DFT results

DFT-PBEsol predicts that TaAlAg2 in Pccm (2 + 2 superlattice) has a formation energy per atom of 0.07 eV/atom.
DFT-PBEsol gives In2GaSb3 (indium gallium antimonide) in P3m1 (remark: doubtful: it includes the strain energy of another functional's geometry) a formation energy per atom of -0.07 eV/atom.
DFT-PBEsol gives HfTiPdZn intermetallic in P4/mmm (superlattice with 2/2 periodicity) a formation energy per atom of -0.39 eV/atom.
DFT-PBEsol gives RbKNb2O6 in P4mm (1 + 1 superlattice) (remark: doubtful: it includes the strain energy of another functional's geometry) a formation energy per atom of -2.64 eV/atom.
PW91 gives tulameenite (CuFePt2) (remark: not the ground state; doubtful: it includes the strain energy of another functional's geometry) a formation energy per atom of -0.21 eV/atom.
DFT-PBE predicts that Co2AgPd intermetallic in P-6m2 (superlattice with 3/3 periodicity) has a formation energy per atom of 0.27 eV/atom.
DFT (r2SCAN) gives GePdPtSi in Pc (superlattice with 2/2 periodicity) a formation energy per atom of -0.52 eV/atom.
DFT (r2SCAN) gives K2PtC2 (potassium platinum carbide) in P-3m1 a formation energy per atom of -0.23 eV/atom.
PET-OMat-S (machine-learned potential) gives CHf2N3Zr2 in C2/m (superlattice with 2/2 periodicity) a formation energy per atom of -1.64 eV/atom.
r2SCAN+rVV10 predicts that YAuSn intermetallic in P63mc (remark: doubtful: it includes the strain energy of another functional's geometry) has a formation energy per atom of -0.95 eV/atom.
PET-MAD-S 1.6 (machine-learned potential) predicts that AsGa4In2PSb4 in P3m1 (superlattice with 2/2 periodicity) has a formation energy per atom of -0.29 eV/atom.
DFT (r2SCAN) gives a 2D form of InTe (indium telluride) (remark: doubtful: it includes the strain energy of another functional's geometry) a formation energy per atom of -0.46 eV/atom.
DFT-PBEsol gives MnCoNi intermetallic in I4mm (remark: doubtful) a formation energy per atom of 0.02 eV/atom.
rev-vdW-DF2 gives AsCrNbPW2 in P4mm (superlattice with 1/1 periodicity) (remark: doubtful: it includes the strain energy of another functional's geometry) a formation energy per atom of -0.15 eV/atom.
SCAN predicts that FeCoNi2B4 (iron cobalt nickel boride) in Pmm2 (superlattice with 1/1 periodicity) (remark: doubtful: it includes the strain energy of another functional's geometry) has a formation energy per atom of -0.28 eV/atom.
DFT-PBE gives TiWCo4Al2 intermetallic in P4/mmm (superlattice with 2/2 periodicity) a formation energy per atom of -0.34 eV/atom.
DFT-PBEsol gives AsGa6P5 in Cm a formation energy per atom of -0.39 eV/atom.
PW91 predicts that As2Ba2I2PbSn in Pmm2 (superlattice with 1/1 periodicity) (remark: doubtful: it includes the strain energy of another functional's geometry) has a formation energy per atom of -0.72 eV/atom.
DFT-PBE gives Al2As2Sc2TaV in Pm (superlattice with 2/2 periodicity) a formation energy per atom of -0.43 eV/atom.
SevenNet-l3i5 (machine-learned potential) gives CoCuGaAs (cobalt copper gallium arsenide) in Pmn21 (remark: doubtful: it relaxed to a cell whose proportions differ from the given one's by over 8%) a formation energy per atom of -0.12 eV/atom.
DFT-PBE predicts that Al3AsSb2 in P3m1 has a formation energy per atom of -0.24 eV/atom.
PET-OMat-S (machine-learned potential) gives AlInGa2Sb4 (aluminum indium gallium antimonide) in Pc (superlattice with 2/2 periodicity) a formation energy per atom of -0.12 eV/atom.
PET-MAD-S 1.6 (machine-learned potential) predicts that Mg3In3SiGe in Pm (1 + 1 superlattice) has a formation energy per atom of 0.04 eV/atom.
rev-vdW-DF2 gives Sn2Ge2SSe2Te in Pm (4 + 4 superlattice) a formation energy per atom of -0.32 eV/atom.
DFT-PBEsol predicts that InGaAlAs3 (indium gallium aluminum arsenide) in Pc (superlattice with 2/2 periodicity) has a formation energy per atom of -0.30 eV/atom.
When TiCo2Al (Fm-3m) is measured, the formation enthalpy is -220 kJ/mol (powder, 298 K, high-temperature direct synthesis calorimetry). PET-OMat-S (machine-learned potential) gives TiCo2Al in P4/mmm a formation energy per atom of -0.54 eV/atom.
r2SCAN+rVV10 predicts that TiReS2Se2 in P3m1 (remark: doubtful: it includes the strain energy of another functional's geometry) has a formation energy per atom of -0.79 eV/atom.
DFT-PBE predicts that Pb2SSe in P3m1 has a formation energy per atom of -0.50 eV/atom.
MACE-MPA-0 (machine-learned potential) gives C4MoSi2W in P3m1 (superlattice with 2/2 periodicity) a formation energy per atom of 0.15 eV/atom.
r2SCAN+rVV10 gives a 2D form of WS2 (tungsten sulfide) a formation energy per atom of -0.93 eV/atom.
r2SCAN+SOC predicts that ClNTh in P4/nmm has a formation energy per atom of -2.44 eV/atom.
MACE-MPA-0 (machine-learned potential) predicts that CNNbTa in Pm has a formation energy per atom of -0.65 eV/atom.